Computed values

Compound & Symmetry & Case & Method & Remark & Result & lab value \\
\hline
(001)-oriented ScPd4As2 surface & P4_2/mnm & 8.0 Å film & DFT (LDA) & - & density of states within about 0.2 eV of the Fermi level 0.756 states/eV per atom & - \\
(100)-oriented Cd5Se4Te surface & I-4 & 4.9 Å film & DFT-r2SCAN & - & electron affinity 4.06 eV & - \\
C2BiO3 & C2/m & Vac_O⁰ (1-fold site), 36-atom cell & GW (G₀W₀@r²SCAN) & - & calculated widest gap near the Fermi level 3.266 eV; calculated gap between filled and empty levels 3.266 eV & - \\
Ir2Rh & - & slab model of the (001) surface, about 11 Å thick, with Co for the outermost Rh & DFT-HSE06 & doubtful & work function 5.05 eV & - \\
delafossite CuInO2 & - & - & DFT-PBEsol & - & volume 13.6 Å³ per atom & volume 13.60 Å³/atom (diffraction) \\
(100)-oriented TiV3 surface & P4/nmm & 8.9 Å film & MS-B86bl & - & work function 3.41 eV & - \\
(100)-oriented MgZn2SSe2 surface & Imm2 & 9.9 Å film & PBEsol+D3(BJ) & doubtful: it includes the strain energy of another functional's geometry & surface energy 0.68 J/m² & - \\
SnSSe & P2/m & atomically thin sheet, 1 layer & rev-vdW-DF2 & - & calculated band gap 0.87 eV & SnSSe (alloy, P-3m1): band gap 1.59 eV (nanostructure, diffuse reflectance) \\
Co2Ge & - & slab model of the (100) surface, about 7 Å thick, with Pt for the outermost Co & DFT-PBEsol & - & calculated band gap 0.00 eV & - \\
(100)-oriented UIr2Ge2 surface & P4/nmm & 8.3 Å film & DFT-r2SCAN & not the ground state & density of states within about 0.2 eV of the Fermi level 0.731 states/eV per atom; spin polarisation near the Fermi level 38.18 %; largest spin moment on one atom 2.112 μB & - \\
(010)-oriented La2Fe2Al2C surface & C2/m & 4.2 Å film & HISS+SOC & doubtful: it includes the strain energy of another functional's geometry & surface energy 1.55 J/m² & - \\
MgScCu2Ga2 & P-3m1 & - & DFT-r2SCAN & - & density of states within about 0.4 eV of the Fermi level 0.401 states/eV per atom & - \\
LaYBC2 & I4mm & Vac_La⁰, 25-atom cell, from the pure elements & DFT-PBEsol & - & defect formation energy 3.51 eV & - \\
(10-11)-oriented V2Ru surface & P-3m1 & 10.7 Å film & optB86b-vdW & doubtful: it includes the strain energy of another functional's geometry & surface energy 3.33 J/m² & - \\
La3Pt4Ga4 & C2/m & - & TM & - & density of states within about 0.4 eV of the Fermi level 0.498 states/eV per atom & - \\
HfTaSe2Te2 & Cm & sheet, 1 layer & HSE06+D3(BJ) & - & calculated band gap 0.00 eV & - \\
TaAu & - & slab model of the (101) surface, about 8 Å thick ({221} on the underlying cubic axes), with Hg for the outermost Au & WC & - & density of states within about 0.2 eV of the Fermi level 0.719 states/eV per atom & - \\
tetragonal BaO2 & - & Zr_Ba, 1 in 16 & DFT-HSE06 & doubtful: the cells may differ in a second way, such as a distortion that only some of them made, so their differences needn't come from the stated change & calculated widest gap near the Fermi level 4.176 eV; calculated gap between filled and empty levels 4.176 eV & - \\
K2NaNbSe4 & - & (100) film, about 12 Å thick (on the ordered crystal's own axes) & HISS+SOC & - & electron affinity 3.67 eV & - \\
PbTiO3 & C2/c & Sb_Pb (site 2 of 2), 1 in 8 & DFT-HSE06 & - & calculated widest gap near the Fermi level 3.733 eV; calculated gap between filled and empty levels 0.000 eV & - \\
CaLa2Ni4Ga2 & C2/m & Co_Ni (4-fold site), 1 in 12 & MACE-MPA-0 (machine-learned potential) & - & substitution energy 0.43 eV & - \\
(11-20)-oriented Ge3Si2C surface & P3m1 & 9.3 Å film & DFT-r2SCAN & doubtful: it includes the strain energy of another functional's geometry & surface energy 0.98 J/m² & - \\
Hf6InN & R-3 & He_i⁰, 32-atom cell, from the pure elements & DFT-r2SCAN & - & defect formation energy 2.91 eV & - \\
BaO4 & C2/c & - & DFT-PBEsol & - & energy of formation -1.14 eV per atom & - \\
(100)-oriented Ag2Zn8Ga surface & C2/m & 6.7 Å film & DFT (LDA) & - & work function 4.69 eV & - \\
Mn3B4 & C2/m & - & BEEF-vdW & - & net moment 0.84 μB per atom & - \\
Ir3Rh & - & slab model of the (111) surface, about 9 Å thick, with Fe for the outermost Rh & DFT-r2SCAN & doubtful & net moment 0.47 μB per atom & - \\
(11-20)-oriented TiAuAl surface & P6_3/mmc & 6.6 Å film & PET-OMAD-S (machine-learned potential) & - & surface energy 1.67 J/m² & - \\
(100)-oriented SnGe4 surface & I4_1/a & 9.2 Å film, hydrogen-capped & DFT-r2SCAN & - & electron affinity 3.22 eV & - \\
Zr2WMoS8 & Pmm2 & Vac_S⁰ (next to 1 W and 2 Zr), 24-atom cell & HSE06+D3(BJ) & - & density of states within about 0.4 eV of the Fermi level 0.266 states/eV per atom & - \\
BaZrP2 & C2/m & - & DFT (LDA) & - & density of states within about 0.4 eV of the Fermi level 0.240 states/eV per atom & - \\
In8Sn & I4/mmm & (001) surface, 10.0 Å film & DFT-PBEsol & - & surface energy 0.41 J/m² & - \\